At the DFT (PBE) level, orthorhombic PrNiO3 shows a cell volume per atom of 11.5 Å³ per atom. Measurements on it find a volume of 11.09 Å³/atom (diffraction). According to r2SCAN meta-GGA, Ba2Al2ZrO7 (C2/c) has a cell volume per atom of 14.4 Å³ per atom. According to HSE06 hybrid DFT, K2NiMnTe3 (Cm) has a theoretical band gap of 1.14 eV. According to r2SCAN meta-GGA, KNaFeO(PO4) (Pbcn) has a theoretical smallest direct band-gap energy E_g,dir of 2.21 eV.